DFT results

Ba4Ag3Ge20 (space group No. 223); vdW-DF3-opt2; unit-cell edge length a 10.885 Å [experiment: a = 10.84 Å (diffraction)]
scacchite (manganese chloride); RPBE; Mn spin moment 4.42 μ_B
zircon erbium orthovanadate; r2SCAN+D4; effective isotropic shear modulus μ 58.0 GPa; isotropic Young's modulus 154 GPa; Poisson coefficient ν in the isotropic approximation 0.332; single-crystal elastic constant C11 281 GPa; single-crystal elastic constant C12 56.1 GPa; single-crystal elastic constant C13 94.4 GPa [experiment: C11 256.6 GPa (Brillouin scattering), C12 53 GPa (Brillouin scattering), C13 79 GPa (Brillouin scattering)]
CoTiO3 (cobalt(II) titanate) (space group No. 148); vdW-DF-cx (remark: without LO-TO splitting); maximum zone-center phonon frequency (no LO-TO splitting) 649 cm^-1 [experiment: highest zone-centre phonon 695 cm⁻¹ (powder, Raman spectroscopy)]
BaSm2Ti4O12 (space group No. 6); r2SCAN+rVV10; unit-cell edge length a 12.158 Å; length of lattice vector b 7.601 Å; length of lattice vector c 22.355 Å; lattice angle β 90.37 degrees
alpha-NaFeO2-type KBiSe2; HSE06, corrected for spin-orbit coupling; calculated energy band gap 1.16 eV [experiment: band gap 1.09 eV (powder, diffuse reflectance)]
rhombohedral bismuth(III) selenide (space group No. 166); optB86b-vdW; single-crystal elastic constant C33 37.8 GPa; single-crystal elastic constant C44 23.0 GPa; single-crystal elastic constant C66 29.5 GPa
hexagonal ReB2 (space group P63/mmc); optB86b-vdW; compressional wave velocity vp 7.49 km/s; transverse sound speed cT 4.66 km/s; Debye temperature 727 K [experiment: Debye temperature 731 K (hexagonal ReB2 type, 295 K, from elastic constants, resonant ultrasound spectroscopy)]
rhodochrosite (manganese carbonate) (space group No. 167); PET-OMATPES (a learned potential that was trained on r2SCAN), at its own relaxed structure and not DFT's; cell volume per atom 10.2 Å³ per atom [experiment: volume 10.29 Å³/atom (295 K, diffraction)]
post-perovskite calcium iridate; DFT-r2SCAN; single-crystal elastic constant C44 66.3 GPa; single-crystal elastic constant C66 79.9 GPa
Ti2CS (space group No. 194); revPBE; enthalpy of formation -1.20 eV atom⁻¹
hexagonal iron germanide; revPBE; unit-cell edge length a 4.985 Å; length of lattice vector c 4.095 Å [experiment: a = 4.995, c = 4.053 Å (hexagonal B35 (CoSn-type) kagome, undistorted 1x1x1, single crystal, 300 K, single-crystal X-ray diffraction)]
beta-gallium(III) oxide; PBE+D3; effective isotropic shear modulus μ 70.8 GPa; isotropic Young's modulus 185 GPa; Poisson coefficient ν in the isotropic approximation 0.309; single-crystal elastic constant C11 216 GPa; single-crystal elastic constant C12 112 GPa; single-crystal elastic constant C13 122 GPa [experiment: shear modulus 88 GPa (β, single crystal), Young's modulus 209.3 GPa (single crystal, resonant ultrasound spectroscopy), Poisson's ratio 0.295 (β, 298 K, Voigt average of measured single-crystal stiffnesses)]
cotunnite-type stannous chloride; HSEsol; enthalpy of formation -1.04 eV atom⁻¹ [experiment: formation enthalpy -325.1 kJ/mol, or -1.123 eV/atom (298 K, tabulated standard enthalpy of formation)]
Cu3Mg(OH)6Cl2 (space group P-3m1); optB86b-vdW; unit-cell edge length a 6.242 Å; length of lattice vector c 5.729 Å [experiment: a = 6.273, c = 5.747 Å (293 K, diffraction)]
LiV3O8 (lithium trivanadate) (space group No. 11); HSE06+D3; highest vibrational frequency at Γ including longitudinal-transverse optical splitting 1126 cm^-1
Pb2O3 (space group P21/c), on the r2SCAN structure; G0W0 from PBE; calculated smallest valence-to-conduction band separation at the same k-point 2.10 eV
YCd4O(BO3)3 (space group No. 8); HSEsol; cell volume per atom 11.6 Å³ per atom [experiment: volume 11.94 Å³/atom (293 K, diffraction)]
Tm2S3 (thulium(III) sulfide) (space group No. 206); vdW-DF-cx (remark: 4f levels left out); calculated smallest valence-to-conduction band separation at the same k-point 2.15 eV
zircon-type cerium vanadate; vdW-DF3-opt2; effective isotropic shear modulus μ 41.6 GPa; isotropic Young's modulus 112 GPa; Poisson coefficient ν in the isotropic approximation 0.342; single-crystal elastic constant C11 213 GPa; single-crystal elastic constant C12 34.2 GPa; single-crystal elastic constant C13 75.4 GPa
LuNiC2 (space group No. 38); r2SCAN+D3; unit-cell edge length a 3.437 Å; length of lattice vector b 4.445 Å; length of lattice vector c 5.904 Å [experiment: a = 3.45, b = 4.479, c = 5.986 Å (295 K, powder X-ray diffraction, on the paper's own axes)]
fcc gold; DFT-r2SCAN; unit-cell edge length a 4.125 Å [experiment: a = 4.07 Å (fcc, 298 K)]
kyawthuite (BiSbO4) (space group C2/c); revPBE; cell volume per atom 14.3 Å³ per atom [experiment: volume 12.86 Å³/atom (293 K, diffraction)]
Heusler Ni2VSn (space group Fm-3m); BEEF-vdW; enthalpy of formation -0.11 eV atom⁻¹